At the DFT-PBEsol level, BaAl₂TiO₆ (space group R32, rhombohedral) shows a V/N of 11 Å³ per atom. According to PET-OMAD-S (machine-learned potential), InB₂N₂As (space group Cm, monoclinic) has a V/N of 16 Å³ per atom. According to DFT (LDA), ferric bromide (space group R3̄, rhombohedral) (remark: not the ground state) has a V/N of 25 Å³ per atom. At the CHGNet 0.3.0 (machine-learned potential) level, V₄AlC₃ MAX phase (space group P6₃/mmc, hexagonal) ((0001) biaxial strain, ε = +3%) shows a V/N of 11 Å³ per atom. According to PW91, Nb₂Mo₄IrPt (space group Pm, monoclinic) ([010] axis strained uniaxially by -1.6%) has a V/N of 16 Å³ per atom. At the PET-OMat-S (machine-learned potential) level, HfNb (space group R3̄m, rhombohedral) shows a V/N of 21 Å³ per atom. In the lab, unstrained MnO (Fm-3m) shows a volume of 10.97 Å³/atom (diffraction). According to DFT-PBEsol, MnO (space group R-3m) (-1% biaxial strain in the (0001) plane) has a V/N of 10 Å³ per atom. At the SevenNet-l3i5 (machine-learned potential) level, KSrFe4As4 (space group C2/m) shows a V/N of 19 Å³ per atom. According to DFT-PBE, ordered Ni₂Ge₀.₅Si₀.₅ (space group Pmmn, orthorhombic) has a V/N of 11 Å³ per atom. According to PET-OMat-S (machine-learned potential), LaGaSb2 (space group C2221) has a V/N of 28 Å³ per atom. At the PBE+U level, K2Mn9O19 (space group C2/m) shows a V/N of 12 Å³ per atom. According to DFT-PBEsol, InGaAs2 (space group P3m1) (-1.5% biaxial strain in the (0001) plane) has a V/N of 25 Å³ per atom. According to optB88-vdW, MoReS₄ (space group P6̄m2, hexagonal) (1.5 GPa) has a V/N of 18 Å³ per atom. According to PET-MAD-S 1.6 (machine-learned potential), Tl₃Al (space group P6̄m2, hexagonal) (0.5 GPa) has a V/N of 27 Å³ per atom. According to PET-OMAD-S (machine-learned potential), Pb₄SSeTe₂ (space group C2/m, monoclinic) has a V/N of 30 Å³ per atom. In the lab, Na5NiSO2 (P4/mmm) shows a volume of 18.99 Å³/atom (diffraction). At the MACE-MPA-0 (machine-learned potential) level, Na₅NiSO₂ (space group P4/mmm, tetragonal) shows a V/N of 20 Å³ per atom. At the MACE-MPA-0+D3(BJ) (machine-learned potential) level, BiSb₃Se₄Te₂ (space group Pm, monoclinic) shows a V/N of 29 Å³ per atom. At the CHGNet 0.3.0 (machine-learned potential) level, Ga2Si2O7 (space group Fd-3m) (at 6 GPa) shows a V/N of 9 Å³ per atom. According to DFT-PBEsol, Mo₂Co (space group Fm3̄m, cubic) (4.5 GPa) has a V/N of 15 Å³ per atom. At the MACE-MPA-0 (machine-learned potential) level, SnPTe3 (space group P21/c) shows a V/N of 33 Å³ per atom. According to PET-OMat-S (machine-learned potential), BaSr₂Ti₂SnO₉ (space group P3m1, trigonal) ((112̄0) biaxial strain, ε = +1%) has a V/N of 13 Å³ per atom. In experiments on YSb (Fm-3m), the volume is 29.28 Å³/atom (diffraction). At the DFT-PBE level, NaCl-type yttrium monoantimonide shows a V/N of 30 Å³ per atom. At the DFT-PBEsol level, cubic LuCu₅ shows a V/N of 14 Å³ per atom. At the CHGNet 0.3.0+D3(BJ) (machine-learned potential) level, ordered ZnS₀.₅Se₀.₅ (space group P3m1, trigonal) shows a V/N of 21 Å³ per atom. At the MACE-MPA-0 (machine-learned potential) level, CoNi (space group P4/mmm, tetragonal) ((001) biaxial strain, ε = +0.75%) shows a V/N of 11 Å³ per atom. According to DFT-PBEsol, NbCrSi (space group P-62m) has a V/N of 14 Å³ per atom. Experiment gives NiSe (P63/mmc) a volume of 15.55 Å³/atom (diffraction). At the DFT (LDA) level, nickel(II) selenide (space group F4̄3m, cubic) shows a V/N of 18 Å³ per atom. At the DFT-PBE level, GaAlAs2 (space group P3m1) (P3m1 order with 33% unlike pairs) shows a V/N of 24 Å³ per atom. At the PET-MAD-S 1.6 (machine-learned potential) level, CsNa3Se6 (space group Cm) shows a V/N of 29 Å³ per atom. At the DFT-r2SCAN level, Ta₃VC₄ (space group Pm3̄m, cubic) shows a V/N of 11 Å³ per atom. At the DFT-PBE level, SnGe2O6 (space group C222) shows a V/N of 19 Å³ per atom. According to PBE+D3(BJ), MoTiS3Te (space group P3m1) has a V/N of 19 Å³ per atom.